* TiCuAl2 (space group P4/mmm, tetragonal): HSE06 density of states within about 0.2 eV of the Fermi energy 0.300 states/eV per atom, mean Fermi speed 6.904 10⁵ m/s
* Ba2RhVO6 (space group Fm-3m): HSE06 frequency of the lowest Γ-point optical mode (negative values denote imaginary frequencies) 134.0 cm^-1
* HgTe (space group F-43m, cubic), P = 6 GPa: LDA cell volume per atom 30.5 Å³ per atom [experiment: HgTe (F-43m) at ambient pressure: volume 34.01 Å³/atom (diffraction)]
* Cu3Al2 (space group I4/mmm, tetragonal): LDA cell volume per atom 12.1 Å³ per atom
* PdGaAl (space group F-43m, cubic): r²SCAN density of states within about 0.2 eV of the Fermi energy 0.358 states/eV per atom, mean Fermi speed 11.46 10⁵ m/s, ħω_p (directional average) 8.706 eV, directionally averaged resistivity–mean free path product 7.834 10⁻¹⁶ Ω m²
* NaInS2 (space group P-3m1, trigonal): WC frequency of the lowest Γ-point optical mode (negative values denote imaginary frequencies) 115.3 cm^-1
* CsCu3O2 (space group P-3m1, trigonal): rSCAN calculated VBM–CBM gap 1.63 eV
* ZrV5W2 (space group I4/mmm, tetragonal): HISS cell volume per atom 14.8 Å³ per atom